[PET-MAD (a learned potential that was trained on r2SCAN), at its own relaxed structure and not DFT's] FeSi-type osmium monosilicide: formation energy per atom = -0.4 eV/atom; vs expt.: formation enthalpy -65.2 kJ/mol (298 K)
[BLYP] violet tungsten oxide (space group P2/m, no. 10): net magnetic moment μ = 0.0 μB/atom
[DD-r2SCANH] zinc blende aluminum phosphide, based on the r2SCAN crystal structure: theoretical minimum direct band gap = 4.61 eV; vs expt.: smallest direct gap 3.6 eV (298 K, at zone centre)
[BLYP] SbAs (space group R3m) (remark: it relaxed far from the starting structure): theoretical minimum direct band gap = 1.49 eV
[PBE+D3] monoclinic double perovskite Sr₂InNbO₆: formation energy per atom = -2.7 eV/atom
[RPA] witherite (barium carbonate) (space group Pnma, no. 62), based on the r2SCAN crystal structure: energy required to separate the solid into free neutral atoms = 5.70 eV/atom
[rev-vdW-DF2] V₅Ge₃ (space group I4/mcm, no. 140): average volume per atom = 14 Å3/atom; vs expt.: V5Ge3 (P63/mcm): volume 14.23 Å³/atom (diffraction)
[PBEsol-1/2] RbCu₂VS₄ (space group Ama2, no. 40), based on the r2SCAN crystal structure: theoretical bandgap = 1.6 eV; vs expt.: band gap 1.45 eV (optical measurement)
[optB88-vdW] zinc blende copper(I) chloride (space group F4̄3m, no. 216): a-axis length = 5.408 Å; vs expt.: a = 5.416 Å (nantokite)
[r2SCAN+rVV10] tetragonal potassium copper fluoride (space group I4/mcm, no. 140): spin moment per Cu atom = 0.73 Bohr magnetons; vs expt.: ordered moment 0.48 μB (polytype a, for Cu)
[HSEsol] Mn2Mo3O8 (space group P63mc): theoretical minimum direct band gap = 2.56 eV
[HSE06 hybrid DFT] EuCd₂P₂ (space group P3̄m1, no. 164), based on the r2SCAN crystal structure: theoretical minimum direct band gap = 0.93 eV; vs expt.: band gap 1.23 eV (4 K, infrared transmission edge)
[HSE06 hybrid DFT] chromium(II) orthosilicate (space group Fddd, no. 70): a-axis length = 5.665 Å, cell length b = 9.880 Å, lattice constant c = 11.148 Å; vs expt.: a = 5.7, b = 9.585, c = 11.165 Å (diffraction, on the paper's own axes)
[r2SCAN+rVV10] Ti3O5(OH)2 (space group C2/m): average volume per atom = 11 Å3/atom; vs expt.: volume 11.31 Å³/atom (300 K, diffraction)
[revTPSS] iron aluminate (space group Fd3̄m, no. 227): formation energy per atom = -2.4 eV/atom; vs expt.: formation enthalpy -1951 kJ/mol (298.15 K, assessed experimental thermochemistry)
[G0W0 from r2SCAN+U with spin-orbit coupling] iron orthogermanate (space group Fd3̄m, no. 227), r2SCAN+U relaxed structure: theoretical bandgap = 2.0 eV; vs expt.: optical gap 2.3 eV (spinel, single crystal, approximate, optical absorption edge)
[SCAN] rhombohedral praseodymium aluminate: formation energy per atom = -3.6 eV/atom
[vdW-DF-cx] zirconium nickel tin half-Heusler: average volume per atom = 19 Å3/atom; vs expt.: volume 19.04 Å³/atom (diffraction)
[BLYP] VAu₂ (space group Cmcm, no. 63): average volume per atom = 18 Å3/atom; vs expt.: volume 15.93 Å³/atom (diffraction)
[r2SCAN+D3] tetragonal silver indium selenide: formation energy per atom = -0.5 eV/atom; vs expt.: formation enthalpy -241.8 kJ/mol
[revPBE+D3] cesium antimony iodide (space group P3̄m1, no. 164): average volume per atom = 46 Å3/atom; vs expt.: volume 46.04 Å³/atom (diffraction)
[r2SCAN+rVV10 with independent particles and HSE06's gap, where absorption reaches 1 per μm] Cd4P2I3 (space group Pbca), on the r2SCAN+rVV10 structure: theoretical optical bandgap = 2.62 eV
[rev-vdW-DF2] HfMo₂ (space group Fd3̄m, no. 227): average volume per atom = 18 Å3/atom; vs expt.: volume 17.97 Å³/atom (diffraction)
[r2SCAN+rVV10] TlGaTe2 (space group I4/mcm): formation energy per atom = -0.4 eV/atom